[PBEsol] cubic Sc2IrCu (No. 225), (110)-plane biaxial strain: +0.8%: calculated Eg = 0.0 eV
[PET-OMat-S (machine-learned potential)] hexagonal nickel monosilicide (No. 194): atomic volume = 13 Å^3/atom [observed: NiSi (Pnma): volume 12.10 Å³/atom (diffraction)]
[HISS] CdPbP2 (I-42d): calculated Eg = 0.4 eV
[PBEsol+D3(BJ)] tetragonal LiBSnO4 (No. 82): atomic volume = 11 Å^3/atom
[PBEsol] trigonal YNaSe2 (No. 164) (remark: without LO-TO splitting): ω_max(Γ) = 238 1/cm
[PET-OMat-S (machine-learned potential)] monoclinic BaCu2SiSe2Te2 (No. 5) (remark: without LO-TO splitting): ω_max(Γ) = 387 1/cm
[HSE06] trigonal BaAg2S2 (No. 164): lattice parameter along the a axis = 4.397 angstrom, unit-cell parameter c = 7.235 angstrom, ρ = 5.718 g/cm3, avg. NN distance rNN = 2.769 angstrom, avg. distance from Ba to its 6 NNs = 3.137 angstrom [observed: a = 4.386, c = 7.194 Å (X-ray diffraction)]
[LDA (VWN)] Pb4SSe3 (R-3m): calculated Eg = 0.2 eV
[MACE-MPA-0 (machine-learned potential)] CdY2Ag (P4/mmm), +2.4% biaxial strain in the (001) plane: total energy per atom referenced to zero strain = 6.576 meV atom⁻¹, ⟨σ∥⟩ (tension positive) = 1.760 GPa
[r²SCAN] VRu2Si (Fm-3m), at 7.5 GPa (remark: not the ground state; without LO-TO splitting): ω_max(Γ) = 318 1/cm
[HSE06] tetragonal ZrAgIn2 (No. 123): calculated Eg = 0.0 eV
[PET-OMat-S (machine-learned potential)] AgPt2Zn (I-4m2): lowest optical phonon frequency at Γ (imaginary shown as negative) = 94.47 1/cm